Calculated properties

Q: What does r²SCANh give for Li2EuGeS4 (I-42m, #121)?
A: The computed band gap is 1.42 eV.
In experiments on it, the band gap is 2.54 eV (tetragonal).

Q: What does B3LYP give for Nb3Se5Cl7 (P21/m, #11) (using the r2SCAN-rVV10 relaxed structure) (remark: it relaxed far from the starting structure)?
A: The computed band gap is 2.40 eV.
In the lab, it shows a band gap of 1.49 eV (monoclinic, 300 K).

Task: estimate the BLYP result for zircon-type DyVO4 (remark: 4f levels left out).
Answer: computed band gap 2.84 eV
When it is measured, the optical gap is 3.72 eV (roughly, at an unstated temperature, by diffuse reflectance, on a polycrystal).

Q: What does r²SCAN with independent particles and HSE06's gap, where absorption reaches 1 per μm give for geikielite (MgTiO3) (at the r2SCAN geometry)?
A: The computed optical gap is 5.36 eV.
Measurements on MgTiO3 (R-3) find a band gap of 3.7 eV (298 K).

Task: estimate the RPBE result for Ba2SmInTe5 (Cmc21, #36).
Answer: energy of formation -1.32 eV/atom

Task: estimate the HSE06+D3 result for PdSe (P42/mbc, #135).
Answer: computed least direct gap 1.06 eV

Task: estimate the DD-r²SCANH with spin-orbit coupling result for CsGeB3O7 (Pna21, #33) (at the r2SCAN geometry).
Answer: computed least direct gap 9.24 eV
When CsGeB3O7 (Pna21) is measured, the band gap is 5.76 eV.

Q: What does HSEsol give for rock-salt MnO (Fm-3m, #225)?
A: The TO phonon at Γ is 259 cm⁻¹.
In experiments on MnO (Fm-3m), the zone-centre TO phonon is 262 cm⁻¹ (main resonance of two-oscillator fit, IR reflectivity oscillator fit).